MgS₃Zn₂ in #8 by HSE06@PBE => calculated minimum vertical band gap 3.762 eV
wurtzite magnesium selenide in #186, (101̄0) surface, 11.0 Å thick layer by DFT-LDA => calculated minimum vertical band gap 2.631 eV [expt.: bulk MgSe (zincblende, F-43m): band gap 4.0 eV]
B₂NP in #160, (112̄0) surface, 8.7 Å thick layer by HSE06 hybrid DFT => calculated minimum vertical band gap 1.850 eV
layered hexagonal aluminum nitride, (112̄0) surface, 8.3 Å thick layer by HSE06 hybrid DFT => calculated minimum vertical band gap 3.077 eV [expt.: AlN (F-43m): smallest direct gap 5.93 eV (film, spectroscopic ellipsometry)]